{"formula": "MgLiBi(1 1 0)", "sg": "F-43m", "case": "7.0 Å thick film", "xc": "PBE", "remark": "doubtful: the cells may differ in a second way, such as a distortion that only some of them made, so their differences needn't come from the stated change", "electron affinity χ [eV]": 3.47}
{"formula": "1T-hafnium disulphide", "sg": "P-3m1", "case": "ultrathin sheet, layer count 2", "xc": "PBE", "electron affinity χ [eV]": 5.13}
{"formula": "Ge₅Si(11-20)", "sg": "P3m1", "case": "H-capped slab of thickness 4.0 Å", "xc": "HSE06", "electron affinity χ [eV]": 2.80}
{"formula": "antifluorite Li2S", "sg": "Fm-3m", "case": "(111) surface, 13.1 Å film", "xc": "HSE06@PBE", "electron affinity χ [eV]": 0.90}
{"formula": "2H-aluminium phosphide(10-10)", "case": "13.4 Å thick film", "xc": "LDA", "electron affinity χ [eV]": 4.20}
{"formula": "Sr₄Bi₂O(1 0 0)", "sg": "I4/mmm", "case": "10.1 Å thick film", "xc": "PBEsol", "electron affinity χ [eV]": 1.85}
{"formula": "Ga3Al2Sb5", "sg": "Imm2", "case": "(100) surface, 4.3 Å film", "xc": "PBE", "electron affinity χ [eV]": 3.50}
{"formula": "Ag₄WO₄(1 1 0)", "sg": "I4/mmm", "case": "9.9 Å thick film", "xc": "PBE", "electron affinity χ [eV]": 3.79}
{"formula": "InGa3As4", "sg": "Cm", "case": "(010) surface, 8.2 Å film", "xc": "PBE", "electron affinity χ [eV]": 3.59}
{"formula": "PbCdS₂(10-10)", "sg": "R-3m", "case": "5.8 Å thick film", "xc": "PBE0@PBE", "electron affinity χ [eV]": 3.32}
{"formula": "HfSiTe4", "sg": "Cmc21", "case": "(110) surface, 3.8 Å film", "xc": "HSE06", "electron affinity χ [eV]": 3.44}
{"formula": "ordered GaAs₀.₅Sb₀.₅(11-20)", "sg": "P3m1", "case": "10.6 Å thick film", "xc": "PBEsol", "electron affinity χ [eV]": 4.14}
{"formula": "antifluorite rubidium sulphide(1 1 1)", "sg": "Fm-3m", "case": "18.1 Å thick film", "xc": "r2SCAN+D3(BJ)", "electron affinity χ [eV]": 0.76}
{"formula": "MgScAlO₄(11-20)", "sg": "R3m", "case": "8.1 Å thick film", "xc": "optB88-vdW", "electron affinity χ [eV]": 1.94}
{"formula": "ordered AlTe₀.₅Se₀.₅", "case": "ultrathin sheet", "xc": "PBEsol", "electron affinity χ [eV]": 3.78}
{"formula": "2H-WTe2", "sg": "P63/mmc", "case": "sheet, 1 layer", "xc": "rSCAN", "electron affinity χ [eV]": 3.63}
{"formula": "tin(IV) sulfide", "case": "neutral S-on-Sn antisite (S_Sn) in a sheet, calculated in a cell of 36 atoms", "xc": "PBE", "electron affinity χ [eV]": 5.28}
{"formula": "PbSnI₆", "sg": "R3", "case": "ultrathin sheet, layer count 2", "xc": "HSE06@PBE", "electron affinity χ [eV]": 5.15}
{"formula": "trirutile-type lithium hexafluorotitanate(0 0 1)", "case": "13.6 Å thick film", "xc": "PBE", "electron affinity χ [eV]": 3.83}
{"formula": "hafnium dioxide(1 0 0)", "sg": "P4₂/nmc", "case": "3.6 Å thick film", "xc": "r2SCAN", "electron affinity χ [eV]": 1.96, "measured": "HfO2 (phase not stated): electron affinity = 2.7 eV"}
{"formula": "anatase titania(1 0 0)", "case": "3.8 Å thick film", "xc": "HSEsol", "electron affinity χ [eV]": 4.37, "measured": "TiO2 (anatase, I41/amd): electron affinity = 3.9 eV"}
{"formula": "corundum-type indium sesquioxide(0001)", "case": "9.8 Å thick film", "xc": "PBE", "electron affinity χ [eV]": 5.10, "measured": "In2O3 (Ia-3): electron affinity = 4.5 eV"}
{"formula": "γ-indium(II) selenide", "case": "ultrathin sheet, 1 monolayer", "xc": "PBE+D3(BJ)", "electron affinity χ [eV]": 4.36, "measured": "InSe (layered, R3m): electron affinity = 4.45 eV (few layers)"}
{"formula": "Ga₆TeSe₂S₃", "case": "ultrathin sheet", "xc": "LDA", "remark": "doubtful", "electron affinity χ [eV]": 4.26}
{"formula": "ordered Ga₀.₅Al₀.₅P(11-20)", "sg": "P3m1", "case": "5.8 Å thick film", "xc": "PBE", "electron affinity χ [eV]": 4.56}
{"formula": "B2 caesium hydride(1 1 0)", "case": "5.4 Å thick film", "xc": "PBEsol", "electron affinity χ [eV]": 0.67}
{"formula": "α-SnSe", "sg": "Pnma", "case": "sheet, 1 layer", "xc": "LDA", "remark": "doubtful: the k-points may have missed a band edge, or a crossing of bands", "electron affinity χ [eV]": 3.68, "measured": "SnSe (orthorhombic (GeS-type, Pnma)): electron affinity = 4.03 eV ((100) face, photoemission plus optical absorption)"}
{"formula": "indium sulphide(0001)", "sg": "R-3c", "case": "11.7 Å thick film", "xc": "PBE", "electron affinity χ [eV]": 5.84}
{"formula": "In₃GaAlP₅(0 1 0)", "sg": "Imm2", "case": "8.1 Å thick film", "xc": "r2SCAN", "electron affinity χ [eV]": 4.08}
{"formula": "ordered Ga₀.₈Al₀.₂As(1 0 0)", "sg": "Imm2", "case": "4.0 Å thick film", "xc": "PBEsol", "electron affinity χ [eV]": 3.71}
{"formula": "manganese dibromide", "case": "ultrathin sheet", "xc": "PBE", "electron affinity χ [eV]": 4.43}
{"formula": "zinc-blende Si₀.₅Ge₀.₅(1 1 0)", "case": "H-capped slab of thickness 9.8 Å", "xc": "PW91", "electron affinity χ [eV]": 3.49}